Calculated properties

| formula | symmetry | system | expt. | functional | volume per atom [Å3/atom] |
|---|---|---|---|---|---|
| Rb₃AlGa₂Bi₃H₃ | R3 | - | - | HISS+SOC | 28 |
| BeCN2 | I-4m2 | - | - | TM | 9 |
| Ca2IrCdC | P4/mmm | - | - | vdW-DF-cx | 20 |
| stannite Cu₂HgGeS₄ | - | +1% biaxial strain in the (110) plane | unstrained Cu2HgGeS4 (I-42m): volume 19.84 Å³/atom (diffraction) | HSE06 | 20 |